Crystal & Symmetry & Case & Functional & Remark & Result & measured \\
\hline
BeCs$_4$P$_2$ & R$\bar{3}$m, rhombohedral & - & BEEF-vdW & - & conduction-band effective mass 0.34 mₑ & - \\
InAl2N3 & P3m1 & - & r2SCAN & - & lowest zone-center optical phonon frequency (negative if imaginary) 62.57 cm^-1; average electronic part of the relative permittivity 5.132; directionally averaged long-wavelength refractive index 2.265 & - \\
Sc$_4$SbTe$_4$ & C2/m, monoclinic & - & OFR2 & - & density of states within about 0.2 eV of the Fermi energy 0.362 states/eV per atom & - \\
PtSn$_2$S$_3$Se$_3$ & P3m1, trigonal & 2 GPa & PET-OMAD-S+D3(BJ) (machine-learned potential) & doubtful: it relaxed to a cell whose proportions differ from the given one's by over 8% & lowest zone-center optical phonon frequency (negative if imaginary) 43.49 cm^-1 & - \\
Cd6Hg2Se5Te3 & P3m1 & - & PBEsol & - & ΔH$_f$ -0.40 eV/atom & - \\
MgGe$_2$ & R$\bar{3}$m, rhombohedral & - & MS1 & - & density of states within about 0.2 eV of the Fermi energy 0.252 states/eV per atom; average v$_F$ 8.023 10⁵ m/s & - \\
orthorhombic SnPd & - & - & HSE06 & without LO-TO splitting & top zone-centre optical mode 188 cm^-1 & - \\
ordered Ga$_{0.5}$Al$_{0.5}$N & P4/nmm, tetragonal & +0.8% (001) biaxial strain & revTPSS & - & V/N 9.0 Å³ per atom & - \\
SnSi$_2$Ge$_3$ & P3m1, trigonal & -0.5% (0001) biaxial strain & GFN1-xTB (tight binding) & - & strain energy per atom 0.579 meV per atom; mean in-plane stress (negative in compression) -0.699 GPa & - \\
MnCuAl & P4/nmm & - & PBEsol & - & ΔH$_f$ -0.23 eV/atom & - \\
Ga$_2$NSb & Pmc2$_1$, orthorhombic & 2 GPa & PBEsol & - & density of states within about 0.2 eV of the Fermi energy 0.224 states/eV per atom & - \\
SrNiZnGe2 & I4mm & - & MACE-MPA-0 (machine-learned potential) & - & elastic stiffness constant C$_{44}$ 38.81 GPa; VRH Poisson's ratio 0.282; longitudinal wave velocity of the polycrystalline aggregate 4.334 km/s; transverse elastic wave velocity in the polycrystal 2.388 km/s; elastic Debye temperature θ$_D$ 294.7 K & - \\
Cu2InAlO4 & P2/m & - & PBEsol & - & lowest zone-center optical phonon frequency (negative if imaginary) 57.32 cm^-1 & - \\
ordered Ge$_{0.5}$Si$_{1.5}$C$_3$ & Cm, monoclinic & 5 GPa & HSEsol & - & density of states within about 0.2 eV of the Fermi energy 0.106 states/eV per atom & - \\
InNi$_4$Gd & F$\bar{4}$3m, cubic & - & SCAN+rVV10 & - & net spin moment 1.14 Bohr magnetons per atom & saturation moment per atom 1.15 μB (powder, 2 K, SQUID magnetometry) \\
NiZr$_4$Si & I422, tetragonal & - & PBEsol & - & density of states within about 0.2 eV of the Fermi energy 1.115 states/eV per atom; G$_{Hill}$ 24.70 GPa; Young's modulus (Voigt–Reuss–Hill average) 69.44 GPa; elastic stiffness constant C$_{11}$ 184.9 GPa; elastic stiffness constant C$_{12}$ 92.66 GPa; elastic stiffness constant C$_{13}$ 121.7 GPa & - \\
Mo$_3$Ta & Immm, orthorhombic & - & PBEsol+DMFT & - & theoretical band gap 0.00 eV & - \\
Al$_2$Sr & P4/nmm, tetragonal & - & PBEsol & - & V/N 25.5 Å³ per atom & - \\
WVNbTi & F$\bar{4}$3m, cubic & - & HSE06 & - & bulk modulus B$_0$ 199 GPa & - \\
PtW$_2$ & I4/mcm, tetragonal & - & HSE06 & - & V/N 16.2 Å³ per atom & - \\
Ca4SeTe3 & Cmmm & - & WC & - & ΔH$_f$ -1.74 eV/atom & - \\
Ruddlesden-Popper barium orthostannate & - & +4.5% [100] uniaxial strain & MS1 & - & strain energy per atom 13.64 meV per atom; uniaxial tensile stress (negative in compression) 5.905 GPa & - \\
KSeS$_7$ & Cm, monoclinic & - & HSE06+D3(BJ) & - & V/N 25.5 Å³ per atom & - \\
Ga$_2$FeTe$_4$ & P$\bar{4}$2m, tetragonal & - & HISS & not the ground state & net spin moment 0.57 Bohr magnetons per atom & - \\
Al$_2$GaAs$_2$Sb & Imm2, orthorhombic & +2.4% (010) biaxial strain & PBEsol & - & V/N 25.6 Å³ per atom & - \\
Mo$_2$WSe$_2$Te$_4$ & P$\bar{6}$m2, hexagonal & - & r²SCAN+rVV10 & - & ΔH$_f$ -0.37 eV/atom & - \\
ordered Hg$_{0.25}$Mg$_{0.75}$Se & P$\bar{4}$3m, cubic & - & r2SCAN & - & average electronic part of the relative permittivity 5.349; directionally averaged long-wavelength refractive index 2.313; refractive index difference n$_e$ − n$_o$ 0.000 & - \\
BiPtTe & Pmn2$_1$, orthorhombic & +2.4% strain along [001], no Poisson relaxation & PBEsol & without LO-TO splitting & top zone-centre optical mode 153 cm^-1 & - \\
CaO2 & Pna21 & -1% biaxial strain in the (001) plane & r2SCAN & - & a-axis length 6.966 Å; b-axis length 3.545 Å; c-axis length 5.964 Å; density ρ 3.251 g/cm3; average nearest-neighbor distance 1.780 Å; distance from calcium to the closest atom in its first coordination shell 2.356 Å & CaO2 (Pna21): a = 7.103, b = 3.594, c = 5.926 Å (synchrotron powder X-ray diffraction, on the paper's own axes); unstrained CaO2 (I4/mmm): density 3.23 g/cm³ \\
Hg$_3$NCl$_3$ & Pm, monoclinic & - & HISS+SOC & - & theoretical smallest direct gap 2.354 eV; direction-averaged hole mass m$_h$ (harmonic mean) 0.875 mₑ & - \\
SrCu2SiS3Se & P1 & -0.8% biaxial strain in the (001) plane & PBEsol & - & V/N 20.3 Å³ per atom & - \\
V$_4$NbZr & F$\bar{4}$3m, cubic & - & MACE-MPA-0 (machine-learned potential) & - & lowest zone-center optical phonon frequency (negative if imaginary) 121.6 cm^-1 & - \\